Simulation summary

[DFT (LDA)] Ti-Nb-Co compound Ti2NbCo3 (Imma), neutral Co-on-Ti antisite defect (12-fold site), 24 atoms/cell: electronic density of states near the Fermi level (within about 0.4 eV) = 1.019 states/eV per atom, degree of spin polarisation around EF = -0.14 %, cell spin magnetic moment = 1.723 Bohr magnetons, maximum atom-resolved spin moment = 0.603 Bohr magnetons
[HISS] Hf3ZnGa3 (C2/m), (100) surface, 9.5 Å film: electron work function = 4.04 eV
[DFT-HSE06] SrMg2Rh (Cmcm), (001) surface, 8.0 Å film (remark: doubtful: it includes the strain energy of another functional's geometry): specific surface energy = 0.74 J m-2
[DFT-HSE06] calcium beryllium nitride Ca2BeN2 (I4/mmm): calculated minimum direct energy gap = 2.074 eV
[DFT (LDA)] La-Y-Ag-Zn compound LaYAgZn (F-43m), (110) face, 10.3-Å-thick slab (remark: doubtful: it includes the strain energy of another functional's geometry): specific surface energy = 1.02 J m-2
[HSE03] iron cobalt indium nitride FeCo2InN (P4/mmm): maximum atom-resolved spin moment = 2.448 Bohr magnetons
[r2SCAN+SOC] BaSr4Ca4 (I4/mmm), La substituting for Sr, 1 in 12 (remark: doubtful: it includes the strain energy of another functional's geometry): ΔE_sub = 0.52 eV
[DFT-r2SCAN] Zr2InAl (Pmmm): enthalpy of formation = -0.44 eV/atom
[optB88-vdW] platinum zinc arsenide Pt5ZnAs (P4/mmm), P on the As site, 1 out of 4: electronic density of states near the Fermi level (within about 0.4 eV) = 0.469 states/eV per atom
[DFT (LDA)] ScNi2Cu4 (I4/mmm), (101) surface, 11.2 Å film: electron work function = 4.98 eV
[DFT-r2SCAN] cobalt phosphide Co7P4 (P-6m2): electronic density of states near the Fermi level (within about 0.4 eV) = 0.745 states/eV per atom, degree of spin polarisation around EF = -48.65 %, maximum atom-resolved spin moment = 1.335 Bohr magnetons
[DFT-HSE06] zinc cadmium tin antimonide ZnCdSn2Sb4 (I-4): atomic volume = 33.1 Å³ per atom
[DFT-r2SCAN] Sc-Co-Cu compound Sc4Co2Cu (R-3m): enthalpy of formation = -0.17 eV/atom
[r2SCAN+D3(BJ)] Y3InO6 (R-3), Ti substituting for Y, 1 in 12: calculated largest spacing between adjacent energy levels near the Fermi level = 3.382 eV, calculated energy separation between the highest filled and lowest empty states = 0.837 eV; vs experimental value: Y1.5In0.5O3 (alloy, Ia-3): band gap 4.7 eV (film, UV-vis transmission)
[DFT-r2SCAN] TiNi2Te3 (P21/m), neutral Ti-on-Te antisite (next to 2 Ni and 2 Ti), 24-atom cell, from the pure elements (remark: doubtful: it includes the strain energy of another functional's geometry): energy of formation = 2.66 eV
[DFT-PBEsol] Ba-Pt compound Ba2Pt3, (110)-oriented film, approximately 7 Å thick: electronic density of states near the Fermi level (within about 0.2 eV) = 0.491 states/eV per atom
[DFT (LDA)] MnPSe4 (C2/m), two-dimensional crystal, 1L: net magnetic moment μ = 0.37 Bohr magnetons per atom
[MACE-MPA-0 (machine-learned potential)] scandium cobalt silicide Sc2Co2Si (Immm): enthalpy of formation = -0.61 eV/atom
[MACE-MPA-0 (machine-learned potential)] NiSe2 (I41/amd): atomic volume = 20.4 Å³ per atom; vs experimental value: NiSe2 (Pa-3): volume 17.65 Å³/atom (diffraction)
[DFT-PBEsol] MgHf4In5 (P4/mmm), (101) surface, 12.2 Å film: electronic density of states near the Fermi level (within about 0.2 eV) = 0.749 states/eV per atom
[BEEF-vdW] Sr-Ir-Ni-Sn compound Sr2IrNi3Sn4 (P-4m2), Pd on the Ni site (4-fold site), 1 out of 12: electronic density of states near the Fermi level (within about 0.4 eV) = 0.607 states/eV per atom
[DFT-HSE06] Cd5HgSe4Te2 (Cm), neutral Se vacancy (site 4 of 4), 36-atom cell, from the pure elements: energy of formation = 2.92 eV
[DFT-PBEsol] Mn3Al3Si2Ge (Fmm2): enthalpy of formation = -0.40 eV/atom
[DFT-HSE06] Nb-Mo-Al compound NbMoAl6 (C2/m), (010) face, 5.8-Å-thick slab (remark: doubtful: it includes the strain energy of another functional's geometry): specific surface energy = 2.05 J m-2